DFT results

Calculations on Cu2CdSnSe3Te (Cm) with DFT-r2SCAN yield a lowest optical phonon at the zone centre (negative if imaginary) of 46.90 cm⁻¹.
Calculations on CsCl-type RuAl ((110)-plane biaxial strain: -0.5%) with DFT-r2SCAN yield a phonon-limited resistivity at 300 K of 6.7 μΩ cm. Experimentally, unstrained RuAl (Pm-3m) has a resistivity of 14.3 μΩ cm (polycrystal, 300 K, van der Pauw).
With HSE03, we obtain for K3ZnF6 (P-1) ((001)-plane biaxial strain: +1.5%) (remark: doubtful: a missing or small moment may come from starting with too little spin, or none) a theoretical band gap of 0.00 eV.
Calculations on CaLaPdAg (F-43m) with r²SCAN-L yield an energy of formation of -0.50 eV/atom.
Calculations on CsK2Cl3 (P-3m1) with DFT-r2SCAN (remark: without LO-TO splitting) yield a top optical phonon of 178 cm-1.
Calculations on LaMo2B2N (I4/mmm) with LAK yield an energy of formation of -0.55 eV/atom.
With DFT-PBEsol, we obtain for AlB3N4 (P-4m2) (at 12 GPa) a theoretical band gap of 3.11 eV.
With DFT-PBEsol, we obtain for ZrPdGe (P-6m2) a resistivity times mean free path, ρλ (mean over directions) of 15.80 10⁻¹⁶ Ω m², a resistivity times mean free path, ρλ (in the basal plane) of 26.95 10⁻¹⁶ Ω m², a resistivity times mean free path, ρλ (along c) of 8.645 10⁻¹⁶ Ω m², a Poisson's ratio (Hill average) of 0.304, a longitudinal speed of sound in a polycrystal of 5.345 km/s and a transverse speed of sound in a polycrystal of 2.837 km/s.